First-principles data

crystal & space group & case & method & remark & result & experimental value \\
\hline
TiSiC2 & P3m1, trigonal & under biaxial strain of +2% in the (0001) plane & PBEsol & - & cell volume per atom 11.9 A^3/atom & - \\
chalcopyrite magnesium silicon arsenide & - & - & PET-OMAD-S (machine-learned potential) & - & cell volume per atom 23.4 A^3/atom & - \\
CuTi & Amm2, orthorhombic & uniaxial strain ∥ [100]: -2% & PBEsol & - & mean density of states in a window of roughly ±0.2 eV centred on EF 1.034 states/eV per atom & - \\
WGeSi & I4mm, tetragonal & - & PET-OMAD-S (machine-learned potential) & - & c44 151.7 GPa & - \\
ordered Mg0.25Zn0.75O & P-43m, cubic & - & PBE & - & average electron effective mass 0.21 m₀ & - \\
CrNbMo2C2 & P3m1 & on the lattice of TaNbMo2C2 & PBEsol & - & theoretical energy band gap 0.00 eV & - \\
Al2Mg3S6 & R3, rhombohedral & - & SevenNet-l3i5 (machine-learned potential) & - & G_VRH 18.54 GPa; Young's modulus (Voigt–Reuss–Hill average) 47.83 GPa; c11 62.82 GPa; c12 25.10 GPa; c13 24.54 GPa; c33 67.93 GPa & - \\
ScGa2AlN4 & Pm & - & PET-OMAD-S+D3(BJ) (machine-learned potential) & without LO-TO splitting & highest Γ-point phonon frequency 707 1/cm & - \\
α-quartz silica & - & - & non-SCC DFTB (tight binding) & - & total energy with respect to the Cmcm structure -17.04 meV/atom & - \\
hexagonal diamond Si & P63/mmc & +0.8% uniaxial strain along [0001] & PBEsol & - & reciprocal of the direction-averaged inverse hole effective mass 0.262 m₀; strain energy Es 0.784 meV/atom; uniaxial tensile stress (negative in compression) 1.574 GPa & unstrained Si (phase not stated): hole mass = 0.16 m_e (lowest hole mass) \\
NiFeTe2 & P-3m1, trigonal & under biaxial strain of -2.4% in the (11-20) plane & SevenNet-0 (machine-learned potential) & - & strain energy Es 7.977 meV/atom; average in-plane normal stress (+ tensile, − compressive) -2.934 GPa & - \\
fluorite HfH2 & Fm-3m & - & MACE-MPA-0 (machine-learned potential) & - & cell volume per atom 8.8 A^3/atom & HfH2 (I4/mmm): volume = 8.79 Å³/atom (diffraction) \\
ordered NiSi0.125Ge0.875 & Pm, monoclinic & - & PBEsol & - & enthalpy of formation -0.40 eV/atom & - \\
ordered Ge0.75Si0.25 & P-6m2, hexagonal & uniaxial strain ∥ [0001]: -1% & r2SCAN+rVV10 & - & theoretical energy band gap 0.41 eV & - \\
In3PAs2 & P3m1, trigonal & - & PET-OMat-S (machine-learned potential) & - & cell volume per atom 28.6 A^3/atom & - \\
AlScPAs & Pmn21, orthorhombic & - & PBEsol & - & enthalpy of formation -0.72 eV/atom & - \\
Al2YLaS6 & R32, rhombohedral & under biaxial strain of -2.4% in the (0001) plane & CHGNet 0.3.0 (machine-learned potential) & - & strain energy Es 8.132 meV/atom; average in-plane normal stress (+ tensile, − compressive) -2.542 GPa & - \\
ordered MgS0.8Se0.2 & I-4m2, tetragonal & - & RPBE & - & cell volume per atom 25.1 A^3/atom & - \\
InSn & Imma, orthorhombic & - & r²SCAN & doubtful: it includes the strain energy of another functional's geometry & enthalpy of formation 0.12 eV/atom & - \\
AuGa3 & Pm-3n & - & vdW-DF-cx & - & cell volume per atom 18.3 A^3/atom & - \\
Mo2TiReTe8 & Pmm2, orthorhombic & - & rVV10 & - & cell volume per atom 26.8 A^3/atom & - \\
Al2Ni & Fm-3m, cubic & - & PBEsol & - & cell volume per atom 14.9 A^3/atom & - \\
VTaLi2O6 & R3, rhombohedral & uniaxial strain ∥ [0001]: +3% & PBEsol & - & theoretical energy band gap 2.41 eV & - \\
hexagonal close-packed yttrium & - & uniaxial strain ∥ [11-20]: -0.75% & LDA (VWN) & - & mean density of states in a window of roughly ±0.2 eV centred on EF 2.029 states/eV per atom; average Fermi velocity 2.514 10⁵ m/s & - \\
SiTeO4 & Cmmm, orthorhombic & - & PET-OMat-S (machine-learned potential) & - & cell volume per atom 11.2 A^3/atom & - \\
GaSc2N3 & C2/m, monoclinic & uniaxial strain ∥ [100]: -1% & PBE & - & theoretical minimum direct band gap 1.157 eV & - \\
AsSc3SeTe5 & - & isolated sheet & PBEsol & doubtful & conduction band minimum below the vacuum level 4.86 eV & - \\
ordered Mg0.75Zn0.25O & Cmmm, orthorhombic & - & PBE & - & mass per unit volume 4.313 g/cm^3; average distance from each atom to its closest neighbor 2.121 Å & - \\
ZrFe2Si2 & I4/mmm, tetragonal & under biaxial strain of +2.4% in the (001) plane & MACE-MPA-0 (machine-learned potential) & - & cell volume per atom 14.2 A^3/atom & - \\
ordered W0.5Mo0.5S2 & P-6m2, hexagonal & - & PBE+D3(BJ) & without LO-TO splitting & highest Γ-point phonon frequency 467 1/cm & - \\
AgTi2 & I4/mmm, tetragonal & under biaxial strain of +2% in the (001) plane & PBE & - & mean density of states in a window of roughly ±0.2 eV centred on EF 0.566 states/eV per atom; average Fermi velocity 3.733 10⁵ m/s & - \\
Sn4Se5S3 & Cm & -1% uniaxial strain along [100] & PBE & - & d_max from Sn to its first coordination shell 2.751 Å; strain averaged over the two transverse directions 0.223 % & - \\